Q: What does vdW-DF3-opt1 give for In2NAs (R3m, no. 160)?
A: The volume is 21.5 Å³/atom.

Task: estimate the HSE06+BSE result for wurtzite-derived ZnSiN2.
Answer: refractive index at 589 nm including excitonic effects 2.295
Measurements on ZnSiN2 (Pna21) find a refractive index of 2.179 (film, at 676.4 nm, in the basal plane, TE min guided mode, assumed to be n_x).

Task: estimate the DFT (PBEsol) result for ZrTi3Ag4 (P4mm) (remark: doubtful).
Answer: electron-phonon coupling constant λ 0.247

Task: estimate the AM05 result for InAl3P3Sb (Pmm2) (remark: doubtful).
Answer: electron effective mass 0.30 m₀

Q: What does HSE06 hybrid DFT give for La2W4PbSiGe2C2 (I4mm)?
A: The computed bandgap energy is 0.00 eV.

Task: estimate the DFT (PBEsol) result for PdSnF6 (R-3, no. 148) (+1.5% biaxial strain parallel to (0001), zero out-of-plane strain).
Answer: near-Fermi-level density of states (DOS, window half-width ≈ 0.2 eV) 0.609 states/eV per atom, strain energy Es 0.215 meV/atom and mean in-plane normal stress in the tension-positive convention 0.218 GPa

Task: estimate the DFT (PBEsol) result for Hf3TiC4 (Pm-3m) (remark: without LO-TO splitting).
Answer: highest-frequency Γ mode without LO–TO splitting 605 cm⁻¹

Q: What does r2SCAN meta-GGA give for HfTi2SiC4 (P3m1) (-0.8% biaxial strain in the (0001) plane)?
A: The lattice parameter along the a axis is 3.341 Å, the unit cell dimension c is 10.69 Å, the D_calc is 5.628 g/cc, the mean NN distance is 1.983 Å, the distance from silicon to the closest atom in its first coordination shell is 1.852 Å and the longest center-to-vertex distance in the Si coordination polyhedron is 1.999 Å.

Q: What does DFT (PBEsol) give for Nb3VSn2 (Amm2, no. 38)?
A: The volume is 17.9 Å³/atom.

Q: What does CAM-B3LYP give for CdI2-type SiS2?
A: The computed bandgap energy is 5.12 eV.

Q: What does r2SCAN meta-GGA give for NaInSTe (Cc, no. 9)?
A: The formation enthalpy is -0.91 eV per atom.

Q: What does r2SCAN+SOC give for Fr2AsOCl4F (I4mm, no. 107) (-2.4% [001] uniaxial strain)?
A: The volume is 29.5 Å³/atom.

Q: What does PET-MAD-S 1.6 (machine-learned potential) give for ordered AlP0.8Sb0.2 (R3m, no. 160) (lattice parameters set to Al5As4Sb values) (remark: without LO-TO splitting)?
A: The highest-frequency Γ mode without LO–TO splitting is 430 cm⁻¹.

Q: What does DFT-LDA give for Rb2BiOF5 (I4mm, no. 107) (remark: doubtful: it includes the strain energy of another functional's geometry)?
A: The formation enthalpy is -2.31 eV per atom.

Task: estimate the SCAN0 result for Mg3BN3 (P63/mmc).
Answer: computed minimum direct band gap 3.402 eV

Q: What does DFT-LDA give for ordered PdAl0.5Ga0.5 (P4/mmm, no. 123)?
A: The lowest optical phonon frequency at Γ (imaginary shown as negative) is 87.21 cm⁻¹.

Task: estimate the DFT-LDA result for L10 PdCu.
Answer: computed bandgap energy 0.00 eV
In experiments on PdCu (Pm-3m), the band gap is 0 eV (metallic, no gap).

Task: estimate the DFT (PBEsol) result for Al2Ga2S5Se (C2, no. 5) (remark: without LO-TO splitting).
Answer: highest-frequency Γ mode without LO–TO splitting 395 cm⁻¹

Q: What does DFT (PBEsol) give for Ga3PNSb (Cm, no. 8)?
A: The volume is 19.3 Å³/atom.

Q: What does optB88-vdW give for ordered Ta0.5Nb0.5Pd (P4/mmm, no. 123)?
A: The formation enthalpy is -0.32 eV per atom.

Task: estimate the HISS result for KBiIn2I5Cl (P1, no. 1) (remark: without LO-TO splitting).
Answer: highest-frequency Γ mode without LO–TO splitting 190 cm⁻¹

Q: What does r2SCAN meta-GGA give for ScPtPdIn (F-43m) (-1.2% biaxial strain in the (111) plane)?
A: The computed bandgap energy is 0.00 eV.

Task: estimate the HSE06 hybrid DFT result for LaLu2In (P4/mmm).
Answer: computed bandgap energy 0.00 eV

Q: What does rVV10 give for Na2N2C2SO (Pm, no. 6)?
A: The mean distance between the sodium site and the 2 closest atoms is 2.406 Å.

Task: estimate the DFT (PBEsol) result for LaYO4 (P1) (+4.5% biaxial strain in the (010) plane).
Answer: volume 14.6 Å³/atom

Q: What does DFT-LDA give for CdSiN2 (I-42d, no. 122) (10 GPa)?
A: The volume is 10.9 Å³/atom.

Q: What does DFT (PBEsol) give for WNb2Al (P4/mmm, no. 123)?
A: The near-Fermi-level density of states (DOS, window half-width ≈ 0.2 eV) is 0.739 states/eV per atom, the ⟨vF⟩ is 3.131 10⁵ m/s, the arithmetic mean of the Voigt and Reuss shear moduli is 75.79 GPa, the Young's modulus E in the Hill approximation is 200.8 GPa, the single-crystal elastic constant C11 is 270.1 GPa and the single-crystal elastic constant C12 is 164.0 GPa.

Task: estimate the r2SCAN meta-GGA result for HfSi (P6_3/mmc, no. 194).
Answer: D_calc 7.239 g/cc, mean NN distance 2.611 Å, lattice parameter along the a axis 4.577 Å, unit cell dimension c 5.223 Å and shortest interatomic distance involving Hf 2.611 Å
In experiments on HfSi (Pnma), the density is 10.28 g/cm³ (X-ray).

Q: What does r2SCAN meta-GGA give for BaCdO2 (R-3m, no. 166)?
A: The D_calc is 7.027 g/cc, the mean NN distance is 2.506 Å, the lattice parameter along the a axis is 3.652 Å, the unit cell dimension c is 17.29 Å and the mean distance between the barium site and the 6 closest atoms is 2.664 Å.

Task: estimate the WC result for Ca2MgTe2S (Immm, no. 71).
Answer: computed bandgap energy 2.01 eV

Task: estimate the DFT (PBEsol) result for Y3Fe2Cd (P4/mmm).
Answer: near-Fermi-level density of states (DOS, window half-width ≈ 0.2 eV) 1.419 states/eV per atom, spin polarization ratio near the Fermi energy -57.73 %, arithmetic mean of the Voigt and Reuss shear moduli 25.92 GPa, Young's modulus E in the Hill approximation 68.65 GPa, single-crystal elastic constant C11 99.90 GPa and single-crystal elastic constant C12 42.46 GPa

Q: What does r2SCAN meta-GGA give for Sn2Pb3Si3 (Cmm2, no. 35)?
A: The lowest optical phonon frequency at Γ (imaginary shown as negative) is 16.13 cm⁻¹.